{"compound": "In2Al2PAs3", "space_group": "P3m1", "system": "-1.2% biaxial strain in the (10-10) plane", "method": "DD-RSH-CAM", "calculated smallest direct gap [eV]": 1.713}
{"compound": "triclinic CsSnTeS₂", "space_group": "P1", "method": "HSE06 hybrid DFT", "calculated smallest direct gap [eV]": 2.148}
{"compound": "orthorhombic In₄GaP₃Sb₂", "space_group": "Imm2", "method": "evGW@r²SCAN", "calculated smallest direct gap [eV]": 0.600}
{"compound": "cubic Hf₃TiRh₄P₄", "space_group": "P-43m", "system": "same cell size and shape as Hf₃TiRh₄As₄", "method": "HSE06 hybrid DFT", "calculated smallest direct gap [eV]": 1.413}
{"compound": "monoclinic Pb₂Zn₂SSe₃", "space_group": "Pm", "method": "HSE06 hybrid DFT", "calculated smallest direct gap [eV]": 0.982}
{"compound": "LaAgCdAs2", "space_group": "P3m1", "method": "vdW-DF-cx", "calculated smallest direct gap [eV]": 0.335}
{"compound": "hexagonal KGaSi", "space_group": "P6₃/mmc", "method": "HSE06 hybrid DFT", "calculated smallest direct gap [eV]": 1.041, "hole mass (harmonic mean over directions) [m_e]": 0.179}
{"compound": "trigonal MgPbSnS₃", "space_group": "P3m1", "method": "HSEsol", "calculated smallest direct gap [eV]": 0.882}
{"compound": "InB4N5", "space_group": "Imm2", "system": "at 3 GPa", "method": "SCAN+rVV10", "calculated smallest direct gap [eV]": 2.629}
{"compound": "orthorhombic ScSbO₄", "space_group": "Cmmm", "system": "uniaxial [010] strain of +1.6%", "method": "RS-DDH", "calculated smallest direct gap [eV]": 3.902}
{"compound": "orthorhombic Rb₂LiBi", "space_group": "Cmcm", "system": "-1% equibiaxial strain in (001)", "method": "DSH", "calculated smallest direct gap [eV]": 1.454}
{"compound": "WO3", "space_group": "Pbcm", "system": "+1.5% uniaxial strain along [100]", "experimental value": "unstrained WO3 (P21/c): smallest direct gap 3.5 eV (direct optical gap, photoelectrochemical)", "method": "mTASK", "calculated smallest direct gap [eV]": 2.194}
{"compound": "monoclinic CuCdGaS₃", "space_group": "Cm", "method": "HSE06 hybrid DFT", "calculated smallest direct gap [eV]": 1.449}
{"compound": "hexagonal CuCNS", "space_group": "P6₃mc", "system": "sheared by +5.4% between the [0001] and [1-100] axes", "experimental value": "CuCNS (rhombohedral beta-CuCNS, R3m): smallest direct gap 3.84 eV (film, UV-vis absorption)", "method": "DD-r²SCANH", "calculated smallest direct gap [eV]": 4.312}
{"compound": "orthorhombic Ge₂Si", "space_group": "Imma", "method": "HSE06 hybrid DFT", "calculated smallest direct gap [eV]": 1.544}
{"compound": "tetragonal LiZnAsO₄", "space_group": "I-4", "method": "HSE06 hybrid DFT", "calculated smallest direct gap [eV]": 5.447, "hole mass (harmonic mean over directions) [m_e]": 3.055}
{"compound": "orthorhombic CdZnSeTe", "space_group": "I2₁2₁2₁", "system": "P = 8 GPa", "method": "DFT (PBEsol)", "calculated smallest direct gap [eV]": 0.898}
{"compound": "cubic BeZn₃Te₄", "space_group": "P-43m", "system": "-1.5% equibiaxial strain in (001)", "method": "HSE06 hybrid DFT", "calculated smallest direct gap [eV]": 2.703}
{"compound": "Mo2SSe2Te", "space_group": "Pm", "system": "-2% biaxial strain in the (001) plane", "method": "r²SCAN+D3(BJ)", "calculated smallest direct gap [eV]": 1.346}
{"compound": "rhombohedral Y₂ScAlS₆", "space_group": "R3", "method": "HSE06 hybrid DFT", "calculated smallest direct gap [eV]": 3.214, "hole mass (harmonic mean over directions) [m_e]": 0.510}
{"compound": "NiAs-type BeS", "method": "optB86b-vdW", "calculated smallest direct gap [eV]": 3.566}
{"compound": "rock salt SrO", "system": "P = 4 GPa", "experimental value": "SrO (NaCl structure, Fm-3m) at ambient pressure: smallest direct gap 5.79 eV (2 K, at X)", "method": "GW (G0W0 from LDA)", "calculated smallest direct gap [eV]": 5.428}
{"compound": "orthorhombic Ga₄AlP₄Sb", "space_group": "Imm2", "system": "-2% equibiaxial strain in (001)", "method": "DFT-LDA", "calculated smallest direct gap [eV]": 0.669}
{"compound": "BaBTe3", "space_group": "P1", "method": "r²SCAN0", "calculated smallest direct gap [eV]": 2.142}
{"compound": "K2NiF4-type Rb₂ZnF₄", "method": "DFT-LDA", "calculated smallest direct gap [eV]": 5.254}
{"compound": "trigonal RbMgBiBr₆", "space_group": "P312", "system": "same cell size and shape as CsMgBiBr₆", "method": "r²SCAN0", "calculated smallest direct gap [eV]": 5.418}
{"compound": "trigonal InAl₃SbAs₃", "space_group": "P3m1", "method": "r2SCAN meta-GGA", "calculated smallest direct gap [eV]": 0.927}
{"compound": "tetragonal ordered SrS₀.₂₅Se₀.₇₅", "space_group": "P4/mmm", "method": "evGW0@PBEsol", "calculated smallest direct gap [eV]": 3.827}
{"compound": "rhombohedral ordered PbSe₀.₈Te₀.₂", "space_group": "R-3m", "system": "ε_biax = +2% in the (0001) plane, all other strains zero", "method": "TASK", "calculated smallest direct gap [eV]": 1.540}
{"compound": "KLiMgSe2", "space_group": "I-4m2", "method": "SCAN0", "calculated smallest direct gap [eV]": 4.731}
{"compound": "rhombohedral Cd₃GeI₈", "space_group": "R-3m", "system": "+1% equibiaxial strain in (0001)", "method": "DFT-LDA", "calculated smallest direct gap [eV]": 1.905}
{"compound": "Ba2SrH3O3Br3", "space_group": "R3", "system": "-1% uniaxial strain along [11-20]", "method": "DD-r²SCANH", "calculated smallest direct gap [eV]": 7.152}